Calculated properties

crystal & space group & functional & remark & ΔH$_f$ [eV/atom] & experiment \\
\hline
tetragonal TiTaAl$_2$ & P4/mmm & r2SCAN & - & -0.4 & - \\
tetragonal CuIr & P4/mmm & PBEsol & - & 0.3 & - \\
cubic NbRuSi & F$\bar{4}$3m & MACE-MPA-0 (machine-learned potential) & - & -0.4 & - \\
tetragonal InBN$_2$ & P$\bar{4}$m2 & PET-OMat-S (machine-learned potential) & - & 0.0 & - \\
tetragonal LiAlGe & P4/nmm & WC & - & -0.3 & - \\
tetragonal ordered Sc$_{0.5}$Al$_{0.5}$N & P4/mmm & LDA & - & -1.8 & - \\
rhombohedral NaSbTe$_2$ & R$\bar{3}$m & PBEsol & - & -0.4 & - \\
L21 HfRh$_2$In & - & PET-OMAD-S (machine-learned potential) & - & -0.8 & - \\
tetragonal Ti$_2$ZrC$_3$ & I4/mmm & r2SCAN & - & -1.0 & - \\
ZnTe & F-43m & r2SCAN & - & -0.6 & formation enthalpy = -119 kJ/mol (at 298 K) \\
tetragonal PtCd & P4/mmm & MS2 & doubtful: it includes the strain energy of another functional's geometry & -0.3 & - \\
rhombohedral ordered YSc$_{0.5}$Ga$_{0.5}$N$_2$ & R$\bar{3}$m & r2SCAN & doubtful: it includes the strain energy of another functional's geometry & -1.5 & - \\